First-principles data

Formula  Space group  System  Method  Remark  Result  measured
Rb2Ba3Cu2Sb2S10  #12  -  HSE  -  calculated largest eigenvalue gap in the neighborhood of the Fermi level 2.382 eV; calculated energy gap between occupied and unoccupied states 2.382 eV  -
mercury tungstate  #15  -  rVV10  -  calculated largest eigenvalue gap in the neighborhood of the Fermi level 2.293 eV; calculated energy gap between occupied and unoccupied states 2.293 eV  -
MgAgAs-type TiPtGe  -  Ir_{Ge}, 1 in 8  r²SCAN  -  calculated largest eigenvalue gap in the neighborhood of the Fermi level 0.222 eV; calculated energy gap between occupied and unoccupied states 0.000 eV  -
VIn2AlO6  #146  -  HSE  -  calculated largest eigenvalue gap in the neighborhood of the Fermi level 2.438 eV; calculated energy gap between occupied and unoccupied states 2.438 eV; maximum spin magnetic moment on a single atom 1.652 μB  -
RbNa2Au3Bi2  #166  neutral V_{Rb}, 32-atom cell  HSE  -  calculated largest eigenvalue gap in the neighborhood of the Fermi level 0.478 eV; calculated energy gap between occupied and unoccupied states 0.000 eV  -
Ba2Ag2Se3  #2  -  GGA-PBEsol  -  calculated largest eigenvalue gap in the neighborhood of the Fermi level 1.057 eV; calculated energy gap between occupied and unoccupied states 1.057 eV  -
Li2CdSiO4  #31  In_{Si}, 1 in 4  PBEsol+D3(BJ)  -  calculated largest eigenvalue gap in the neighborhood of the Fermi level 2.312 eV; calculated energy gap between occupied and unoccupied states 0.000 eV  -
Li2MgCoF6  #146  neutral V_{F} (site 1 of 2), 40-atom cell  r²SCAN  doubtful: the cell's symmetry or starting geometry may have kept it from a lower structure  calculated largest eigenvalue gap in the neighborhood of the Fermi level 1.018 eV; calculated energy gap between occupied and unoccupied states 0.000 eV  -
ordered Ga0.875Al0.125P  #160  -  GGA-PBEsol  -  calculated largest eigenvalue gap in the neighborhood of the Fermi level 1.430 eV; calculated energy gap between occupied and unoccupied states 1.430 eV  -
SnGa4S7  #7  Cl_{S} (site 4 of 7), 1 in 14  HSE  -  calculated largest eigenvalue gap in the neighborhood of the Fermi level 1.964 eV; calculated energy gap between occupied and unoccupied states 0.000 eV  undoped SnGa4S7 (Pc): band gap = 3.1 eV
ordered In0.5Ga0.5Te  #156  Tl_{In} (site 1 of 4), 8.33% Tl  HSE06+D3  -  calculated largest eigenvalue gap in the neighborhood of the Fermi level 0.875 eV; calculated energy gap between occupied and unoccupied states 0.875 eV  -
wurtzstannite Cu2HgGeS4  -  -  HISS  -  calculated largest eigenvalue gap in the neighborhood of the Fermi level 1.842 eV; calculated energy gap between occupied and unoccupied states 1.842 eV  band gap = 1.6 eV (high-temperature orthorhombic)
Si5C7  Pm  Sn substituting for Si (site 5 of 5), 1 in 20  HISS  -  calculated largest eigenvalue gap in the neighborhood of the Fermi level 1.725 eV; calculated energy gap between occupied and unoccupied states 1.725 eV  -
Ag2Te3Mo3O16  C2  neutral O vacancy (site 3 of 8), 24-atom cell  GW (G0W0 from r2SCAN)  doubtful  calculated largest eigenvalue gap in the neighborhood of the Fermi level 1.930 eV  undoped Ag2Te3Mo3O16 (C2): band gap = 2.85 eV
BaSnF6  Fm-3m  neutral Ba vacancy, 32-atom cell  GGA-PBEsol  -  calculated largest eigenvalue gap in the neighborhood of the Fermi level 5.696 eV; calculated energy gap between occupied and unoccupied states 0.000 eV  -
ZnGa2SnN4  #25  Pb_{Sn}, 1 in 4  HISS  doubtful  calculated largest eigenvalue gap in the neighborhood of the Fermi level 1.550 eV  -